First-principles data

| compound | symmetry | system | measured | functional | result |
|---|---|---|---|---|---|
| GaAl3AsSb3 | P3m1 | - | - | PET-OMAD-S (machine-learned potential) | volume per atom 27.5 Å^3/atom |
| monoclinic Cd2SnGeP2Bi2 | C2 | - | - | HSE06 | calculated electronic band gap 0.00 eV |
| monoclinic C14H8S6 | P21/c | at 2 GPa | - | rVV10 | lowest zone-center optical phonon frequency (negative if imaginary) 17.74 cm⁻¹ |
| C15 TaCo2 | Fd-3m | - | - | WC | total magnetic moment per atom 0.23 μ_B/atom |
| monoclinic C4H6N6O3 | C2/c | +2.4% (001) biaxial strain | unstrained C4H6N6O3 (C2/c): volume = 9.76 Å³/atom (100 K, diffraction) | HSE06+D3 | volume per atom 9.8 Å^3/atom |
| rhombohedral Hg2Cd5S4Se3 | R3m | - | - | r²SCAN | volume per atom 27.1 Å^3/atom |
| tetragonal PbGe3 | I-42d | - | - | PBEsol | density of states within about 0.2 eV of the Fermi energy 0.091 states/eV per atom |
| orthorhombic CoPt6Pd5 | Cmmm | - | - | PET-OMat-S (machine-learned potential) | volume per atom 15.1 Å^3/atom |
| orthorhombic TiRh6Au2 | Immm | - | - | PET-MAD-S 1.6 (machine-learned potential) | volume per atom 14.7 Å^3/atom |
| CaSrSTe | R3m | - | - | DD-r2SCANH+SOC | calculated E_g^dir 3.662 eV |
| monoclinic C14H8Se2 | P21/c | at 3 GPa | - | HSE06+D3 | first-shell Se bond distance (max.) 1.863 Å; (V − V_0)/V_0 -16.10 % |
| CoCN2 | P63/mmc | - | - | PBEsol+DMFT | long-time d-shell moment in the paramagnet (maximum over sites) 0.442 μB; largest instantaneous d-electron local moment 1.381 μB; effective mass enhancement 1.842 |